{"compound": "monoclinic Co2Ag3Cu", "space_group": "#10", "system": "pressurized to 1.5 GPa", "method": "DFT (PBE)", "net spin moment [μ_B/atom]": 0.6}
{"compound": "trigonal selenium (Se)", "space_group": "#152", "method": "PBE+D3(BJ)", "E − E(C2/m) [meV/atom]": -98.41}
{"compound": "fcc calcium", "system": "pressurized to 2 GPa", "method": "MACE-MPA-0 (machine-learned potential)", "V/N [Å^3/atom]": 38, "measured": "Ca (Fm-3m) at ambient pressure: volume = 43.63 Å³/atom (299 K, diffraction)"}
{"compound": "trigonal Mo2Nb2S7Se", "space_group": "#156", "method": "PBE+D3(BJ)", "remark": "doubtful", "density of states within about 0.4 eV of the Fermi energy [states/eV per atom]": 0.365}
{"compound": "orthorhombic Ge2ZrSiO6", "space_group": "#38", "method": "DFT (r2SCAN)", "V/N [Å^3/atom]": 13}
{"compound": "monoclinic MnFe2Co", "space_group": "#10", "system": "(001) biaxial strain, ε = +1%", "method": "MEAM (force field)", "V/N [Å^3/atom]": 12}
{"compound": "orthorhombic hafnium titanate (HfTiO4)", "space_group": "#30", "method": "RPBE", "V/N [Å^3/atom]": 12}
{"compound": "trigonal Ag2AuCl3", "space_group": "#164", "method": "SevenNet-l3i5 (machine-learned potential)", "lowest q = 0 optical phonon frequency ν_opt (minus sign if imaginary) [1/cm]": -97.65}
{"compound": "cubic Ni3HgC", "space_group": "#221", "method": "DFT (PBE)", "enthalpy of formation [eV atom⁻¹]": 0.1}
{"compound": "trigonal Fe3Co2Mn", "space_group": "#164", "system": "in the unit cell of Fe3Co2Pt", "method": "WC", "density of states within about 0.2 eV of the Fermi energy [states/eV per atom]": 0.915, "spin polarization ratio near the Fermi energy [%]": 28.72, "largest local magnetic moment (spin contribution) [μB]": 2.708}
{"compound": "La2FeAl3", "space_group": "R-3m", "method": "PET-OMat-S (machine-learned potential)", "V/N [Å^3/atom]": 21}
{"compound": "L10 PtFe", "space_group": "P4/mmm", "method": "BLYP", "density of states within about 0.2 eV of the Fermi energy [states/eV per atom]": 0.621, "⟨vF⟩ [10⁵ m/s]": 5.207, "spin polarization ratio near the Fermi energy [%]": -39.29, "largest local magnetic moment (spin contribution) [μB]": 2.894, "measured": "ordered moment = 2.8 μB (for Fe, by neutron diffraction, on a bulk sample)"}
{"compound": "rhombohedral PbCdS2", "space_group": "#160", "system": "pressurized to 6 GPa", "method": "DFT (PBE)", "conduction-band effective mass [m₀]": 0.62}
{"compound": "rhombohedral PbAs2Se2Te2", "space_group": "#166", "system": "in the unit cell of PbAs2S2Te2", "method": "hybrid DFT (HSE06)", "computed energy band gap [eV]": 0.5}
{"compound": "Ba2HfCrO6", "space_group": "P4/mmm", "method": "SevenNet-l3i5 (machine-learned potential)", "V/N [Å^3/atom]": 14}
{"compound": "orthorhombic SiGe", "space_group": "#25", "system": "ε_biax = +3% in the (001) plane, all other strains zero", "method": "DFT (r2SCAN)", "lowest q = 0 optical phonon frequency ν_opt (minus sign if imaginary) [1/cm]": 79.86}